Mg3Hg (P63/mmc): theory against experiment

Band gap
- calculated, DFT-PBE: 0.00 eV
- calculated, DFT-r2SCAN: 0.00 eV
- calculated, PW91: 0.00 eV
- calculated, r²SCAN+rVV10: 0.00 eV
- calculated, revPBE: 0.00 eV
- calculated, DFT-HSE06: 0.00 eV
- expt.: 0 eV (hP8 (Na3As), a metal, no gap)

Lattice constant c
- calculated, DFT-PBE: 4.966 Å
- expt.: 8.656 Å (Na3As type)
- expt.: 8.64 Å (Na3As type)
- expt.: 8.62 Å (Na3As type)
- expt.: 8.65 Å (DO18)

Lattice constant a
- calculated, DFT-PBE: 6.292 Å
- expt.: 4.868 Å (Na3As type)
- expt.: 4.87 Å (DO18)

Volume
- calculated, PET-MAD-S 1.6 (machine-learned potential): 20.59 Å³/atom
- calculated, r²SCAN+rVV10: 21.42 Å³/atom
- calculated, DFT-PBE: 21.28 Å³/atom
- calculated, DFT-r2SCAN: 21.47 Å³/atom
- expt.: 22.16 Å³/atom (diffraction)